Calculated properties

Formula  Space group  Case  Functional  Remark  Result  experiment
iron dichloride  #166  +0.75% biaxial strain in the (0001) plane  PBEsol  -  total magnetic moment per atom 1.33 μB per atom  unstrained FeCl2 (R-3m): saturation moment per atom = 1.467 μB (single crystal, in a saturating field, 4.2 K, saturation magnetisation above the metamagnetic transition)
ordered GaSe₀.₇₅S₀.₂₅  #160  -  PET-OMat-S+D3(BJ) (machine-learned potential)  without LO-TO splitting  ω_max(Γ) 320 cm⁻¹  GaSe0.75S0.25 (alloy, P-6m2): highest zone-centre phonon = 324.9 cm⁻¹ (300 K, Raman scattering)
ZrTaNbN₃ (zirconium tantalum niobium nitride)  #15  -  LDA  -  average volume per atom 10.8 Å^3/atom  -
WO3  P4/nmm  -  PET-OMat-S (machine-learned potential)  without LO-TO splitting  ω_max(Γ) 985 cm⁻¹  -
B₂NSb  #187  -  LDA  -  average volume per atom 14.5 Å^3/atom  -
Sr₂PtSO₆  #87  -  PBEsol  -  hole conductivity effective mass (directional harmonic mean) 1.739 m₀  -
TiPdSi2  P4/mmm  -  WC  -  density of states within about 0.2 eV of the Fermi energy 0.497 states/eV per atom; average vF 4.317 10⁵ m/s  -
Zr₄Nb₂C₃N₃  #164  -  PET-OMat-S (machine-learned potential)  -  c44 166.4 GPa  -
Co₂PI  #187  -  PBE  -  average volume per atom 16.0 Å^3/atom  -
Ga4TeSe2S  P3m1  -4.5% biaxial strain in the (0001) plane  GW (G0W0 from PBE)  -  calculated min. direct gap 1.384 eV  -
Ge9Si  I-4m2  +3.38% shear strain between [001] and [110]  HSE06  doubtful: the step to a band edge, which was taken from another method's bands, may not hold here  calculated min. direct gap 0.810 eV  -
Ni₅Si₃ (nickel silicide)  #65  -  PBEsol  -  minimum optical phonon frequency ω_min at the Γ point (imaginary modes negative) -47.11 cm⁻¹  -